Compound  Symmetry  Functional  Remark  Computed direct band gap [eV]  experiment
Tl2TeBr6  No. 128  HSE06+D3  D3 may have made this false  2.85  optical gap = 2.06 eV (optical)
InF3  No. 167  HSE  -  6.32  band gap = 8.2 eV